First-principles data

Within GGA-PBEsol, Co2B (I4/mcm) (on the lattice of Mo2B) is found to have a magnetic moment of 0.90 μB/atom. As measured, unstrained Co2B (Al2Cu type, I4/mcm) has a saturation moment per atom of 0.507 μB (bulk magnetic measurements).

BaPCl (Cc) was studied in HSE06@PBE, where its computed band gap E_g equals 1.69 eV.

ordered Zn₀.₅Hg₀.₅Te (P3m1) was studied in PET-MAD-S 1.6 (machine-learned potential), where its C44 equals 10.21 GPa, its Poisson's ratio (Voigt–Reuss–Hill average) equals 0.351, its speed of sound (longitudinal, polycrystalline) equals 2.994 km/s, its polycrystalline shear wave velocity equals 1.433 km/s and its Debye temperature derived from elastic moduli equals 151.3 K.

Within optB88-vdW, SiGe2C (P-4m2) (+1% uniaxial strain along [100]) is found to have a N(E) within ~0.2 eV of E_F of 0.062 states/eV per atom, an elastic strain energy of 0.905 meV per atom and a uniaxial normal stress (compression negative) of 1.663 GPa.

Within CHGNet 0.3.0 (machine-learned potential), InGaScAlO6 (R3) (-1% uniaxial strain along [0001]) is found to have a V/N of 10.8 Å^3/atom.

Zn4Te3Se (P-43m) was studied in GGA-PBEsol, where its lowest optical phonon frequency at Γ (imaginary shown as negative) equals 52.91 cm^-1.

A sheet of HfSn3S8 (-1% biaxial strain in its plane) was studied in r²SCAN, where its ionization energy equals 7.00 eV.

B2 MgAu (Pm-3m) (at 8 GPa) was studied in LAK, where its N(E) within ~0.2 eV of E_F equals 0.247 states/eV per atom and its ⟨v_F⟩ equals 13.99 10⁵ m/s.

Within GGA-PBEsol, Tl₂SnGeCl₆ (P4/mmm) (at 8 GPa) is found to have a V/N of 24.6 Å^3/atom.

SrZnOsO₄ (I4mm) was studied in GGA-PBEsol, where its unit cell dimension a equals 3.779 Å, its cell length c equals 12.55 Å, its mass per unit volume equals 7.546 g/cm^3, its mean NN distance equals 1.981 Å, its smallest first-neighbour distance of oxygen equals 1.890 Å and its longest O–neighbour distance in the first coordination sphere equals 2.153 Å.

Mg₂AlNbO₆ (R3) (R3 order with 77% unlike pairs) was studied in PET-OMat-S (machine-learned potential), where its relative energy taking the R3 atomic ordering with 46% unlike-species pairs as zero equals 23.23 meV per atom.

AgCu3O2 (Cmce) (+2% uniaxial strain along [100]) was studied in GGA-PBEsol, where its elastic strain energy equals 0.455 meV per atom and its uniaxial normal stress (compression negative) equals 0.551 GPa.

Ba₂ZrSnO₆ (P4/mmm) was studied in HSE06@PBE, where its computed minimum direct band gap equals 4.287 eV. In experiments on BaZr0.5Sn0.5O3 (alloy, Pm-3m), the band gap is 4.2 eV (UV-vis diffuse reflectance at room temperature).

hcp Cu (+2% biaxial strain in the (11-20) plane) was studied in MACE-MPA-0 (machine-learned potential), where its elastic strain energy equals 6.151 meV per atom and its mean in-plane stress (negative in compression) equals 4.107 GPa.

BaSrZr₂O₆ (Imm2) (-1.2% uniaxial strain along [001]) was studied in r²SCAN, where its computed band gap E_g equals 4.03 eV.

Rb2MoO4 (C2/m) (+2% uniaxial strain along [100]) was studied in MACE-MPA-0 (machine-learned potential), where its elastic strain energy equals 0.708 meV per atom and its uniaxial normal stress (compression negative) equals 0.504 GPa.

InGaO₃ (R3̄) (+0.5% uniaxial strain along [1-100]) was studied in GGA-PBE, where its computed band gap E_g equals 1.69 eV. Experimentally, unstrained InGaO3 (β-Ga2O3 type, C2/m) has a band gap of 3.3 eV (approximate).

Within r²SCAN, RuNiAl₂ (Cmmm) (+3% uniaxial strain along [100]) is found to have a computed band gap E_g of 0.00 eV.

InGaNAs (Pm) was studied in GGA-PBE, where its heat of formation equals 0.00 eV per atom.

Within GGA-PBE, ordered In₀.₅Ga₀.₅P (Cm) (+0.75% uniaxial strain along [100]) is found to have a V/N of 23.7 Å^3/atom.

Within GGA-PBEsol, GaAlAsSb (R3m) (+4.5% shear strain between [0001] and [1-100]) is found to have a mean NN distance of 2.513 Å, a smallest first-neighbour distance of antimony of 2.604 Å and a longest Sb–neighbour distance in the first coordination sphere of 2.645 Å.

Within PET-MAD-S 1.6 (machine-learned potential), Al₅GaN₆ (P31m) is found to have a C44 of 112.5 GPa, a Poisson's ratio (Voigt–Reuss–Hill average) of 0.236, an estimated Vickers hardness (empirical correlation) of 18.67 GPa, a speed of sound (longitudinal, polycrystalline) of 9.731 km/s, a polycrystalline shear wave velocity of 5.722 km/s and a Debye temperature derived from elastic moduli of 860.2 K.

Na7LiB4O10 (P1) (+2% biaxial strain in the (001) plane, other dimensions held) was studied in GGA-PBEsol, where its computed minimum direct band gap equals 3.500 eV.

Within DFT-LDA, Sc₅InN₆ (Cmmm) (+3% shear strain between [100] and [001]) is found to have a computed band gap E_g of 0.18 eV.